First-principles data

With r2SCAN, we obtain for hexagonal AlNaPH (space group P6_3mc) a calculated VBM–CBM gap of 2.72 eV. Calculations on monoclinic thallium bismuth fluoride (TlBi2F7) (space group P2_1/c) with r2SCAN yield a cell volume per atom of 16.6 Å³ per atom. With r2SCAN+U, we obtain for orthorhombic FeAsO3 (space group Pnma) a maximal altermagnetic spin-splitting energy of 0.19 eV, an average altermagnetic spin splitting of 0.028 eV and an energy gain of the most stable altermagnetic configuration over the lowest non-altermagnetic one of 14.0 meV per magnetic atom. With r2SCAN, we obtain for hexagonal Lu-Pd-Zn compound LuPdZn (space group P-62m) a total magnetic moment per atom of 0.00 μB/atom. With r2SCAN+rVV10, we obtain for triclinic AlSrSi5O2N7 (space group P1) a formation energy from the elements of -1.80 eV/atom. Calculations on Ba3ErMn2O9 (space group P63/mmc) with r2SCAN yield a D_calc of 6.74 g/cm³, an E_hull (compound itself excluded from the hull) of 25 meV atom⁻¹ and a DOS(EF) of 0.60 per eV per atom. Experiment gives TiO(SO4) (Pnma) a volume of 12.95 Å³/atom (298 K, diffraction). With r2SCAN, we obtain for orthorhombic titanyl sulfate (TiO(SO4)) (space group Pnma) a cell volume per atom of 13.7 Å³ per atom. With PBEsol, we obtain for B2 AlSc a D_calc of 3.19 g/cm³, an E_hull (compound itself excluded from the hull) of -44 meV atom⁻¹ and a DOS(EF) of 0.38 per eV per atom. Calculations on orthorhombic tetraarsenic trisulfide (As4S3) (space group Pnma) with HSE06+D3 yield a formation energy from the elements of -0.08 eV/atom. Calculations on the (21-30) surface of hexagonal Hf-Ni-Ga compound Hf6NiGa2 (space group P-62m) (spin-restricted) with r2SCAN yield a surface energy γ of 2.07 J m⁻². With r2SCAN+rVV10, we obtain for triclinic K2TeS4 (space group P1) an elastic shear modulus of 6 GPa and an E-modulus of 17 GPa. Calculations on tetragonal Ti-Zn-Ga compound Ti3Zn2Ga (space group P4/mmm) (double counting: fixed, bands: pbesol, kelvin: 600) with PBEsol+DMFT at 600 K with a fixed double counting yield a relative DMFT spectral weight of the magnetic ions at the poorer gap edge (taken as 0 for no gap or a gap set by a wide band) of 0.00 %. Calculations on the (210) surface of tetragonal Ta-Ni-Ga compound Ta4NiGa (space group P4/mcc) (spin-restricted) with r2SCAN yield a surface energy γ of 2.99 J m⁻². With G0W0 from HSE06, we obtain for orthorhombic thallium strontium oxide (Tl2Sr2O5) (space group Cmc2_1) a minimum direct G0W0 band gap (HSE06 starting point) of 3.15 eV and a minimum direct gap minus fundamental gap (G0W0 on HSE06) of 0.38 eV. In experiments on Cu2CdGeS4 (Pmn21), the band gap is 2.05 eV (orthorhombic wurtzite-like, quoted from earlier experiment). Calculations on wurtzite-stannite copper cadmium germanium sulfide (space group Pmn2_1) with HSE06 yield a calculated VBM–CBM gap of 1.68 eV. In experiments on Fe0.625Ni0.375 (alloy), the saturation moment per atom is 1.914 μB (2 K, mean moment, mainly fcc). With r2SCAN, we obtain for orthorhombic Fe-Ni compound Fe5Ni3 (space group Cmmm) a largest atomic magnetic moment of 3.01 Bohr magnetons, a Js of 2.10 T, an absolute spin polarisation at the Fermi level of 58 % and an energy advantage of parallel spin alignment over the best alternative arrangement of 139 meV per magnetic atom. With r2SCAN, we obtain for the (110) surface of double perovskite MoZnBa2O6 a surface energy γ of 0.90 J m⁻². Calculations on the (331) surface of Heusler InAu2Sc with r2SCAN yield a surface energy γ of 1.09 J m⁻². With r2SCAN+rVV10, we obtain for rhombohedral silver niobium fluoride (AgNbF6) (space group R-3) a D_calc of 4.34 g/cm³, an E_hull (compound itself excluded from the hull) of 13 meV atom⁻¹ and a cohesive energy Ec of 4.76 eV/atom. Calculations on Bi2ZnO5 (space group Pbca) with r2SCAN yield a bulk modulus B0 of 107 GPa. Experimentally, BiAsO4 (I41/a) has a density of 7.64 g/cm³ (tetrarooseveltite, scheelite type, from X-ray cell). With r2SCAN, we obtain for scheelite-type bismuth arsenate a D_calc of 7.60 g/cm³, an E_hull (compound itself excluded from the hull) of -136 meV atom⁻¹ and a cohesive energy Ec of 4.18 eV/atom. Calculations on MgCd2S3 (space group Cmc21) with the RPA on formation and cohesion (on r2SCAN's orbitals) yield a cohesive energy in the random-phase approximation of 3.03 eV/atom and a RPA formation energy of -1.10 eV/atom. Calculations on hexagonal ordered Mg0.75Hg0.25 (space group P6_3/mmc) with r2SCAN yield a D_calc of 5.29 g/cm³, an E_hull (compound itself excluded from the hull) of 27 meV atom⁻¹, a cohesive energy Ec of 1.55 eV/atom and a DOS(EF) of 0.25 per eV per atom. Calculations on hexagonal yttrium copper tin selenide (Y3CuSnSe7) (space group P6_3) with HSE06 yield a calculated Eg (direct) of 1.93 eV.